When MgSeO4 [I-4] is calculated with PET-OMAD-S (machine-learned potential), the elastic Debye temperature is 236.4 K.

When CuAgLa2 [Fm-3m] is calculated with r²SCAN, the formation energy is -0.17 eV per atom.

We ran LDA on Au6Sb3Te2Se [Cm] (remark: doubtful: it includes the strain energy of another functional's geometry) and found that its energy of mixing from Au2SbTe and Au2SbSe in the R3m structure is 3.372 meV/atom.

We ran LDA on 3R-MoTe2 (at 1.5 GPa) and found that its volume is 23.4 Å³ per atom. Experiment gives MoTe2 (P63/mmc) at ambient pressure a volume of 24.96 Å³/atom (diffraction).

We ran HSE on AlFe [Imma] (+3% biaxial strain in the (001) plane, other dimensions held) (remark: doubtful: it relaxed to a cell whose proportions differ from the given one's by over 8%) and found that its theoretical band gap is 0.00 eV. As measured, unstrained AlFe (Pm-3m) has a band gap of 0 eV (metallic, no gap).

When Ag2SrS2 [P-3m1] is calculated with PET-OMAD-S (machine-learned potential), the shear modulus (Hill average) is 24.60 GPa, the Young's modulus (Hill average) is 65.33 GPa, the elastic constant C11 is 103.7 GPa, the elastic constant C12 is 48.60 GPa, the elastic constant C13 is 43.26 GPa and the elastic constant C33 is 92.99 GPa.

We ran BLYP on Nb2Ta3 [C2/m] and found that its volume is 18.8 Å³ per atom.

We ran GGA-PBEsol on Mg3SeTe2 [I-4m2] and found that its bulk modulus is 40 GPa.

We ran GGA-PBEsol on Al2Li2SiGe [P-4m2] and found that its bulk modulus is 63 GPa.

We ran GGA-PBEsol on Sr2NF [R-3m] and found that its shear modulus (Hill average) is 36.26 GPa, its Young's modulus (Hill average) is 90.66 GPa, its elastic constant C11 is 128.5 GPa, its elastic constant C12 is 36.20 GPa and its elastic constant C13 is 33.60 GPa.

We ran r2SCAN+rVV10 on GaAgSc [Cmcm] and found that its density of states within about 0.4 eV of the Fermi level is 0.620 states/eV per atom.

When GaPtV [P63/mmc] is calculated with r2SCAN+rVV10 (remark: not the ground state; doubtful), the density of states within about 0.2 eV of the Fermi level is 0.992 states/eV per atom.

We ran GGA-PBEsol on CaGeO3 perovskite [Pnma] (+1% uniaxial strain along [001], other dimensions held) (remark: without LO-TO splitting) and found that its highest zone-center phonon is 740 cm⁻¹.

When YAg3Ge [P4mm] is calculated with r²SCAN, the volume is 20.5 Å³ per atom.

We ran rVV10 on HgB2C8N8 [P-3m1] and found that its volume is 16.6 Å³ per atom.

We ran r²SCAN on Al2Ga4N4SbP [Cm] and found that its shortest distance from N to its first shell of neighbours is 1.904 Å and its longest distance from N to its first shell of neighbours is 2.074 Å.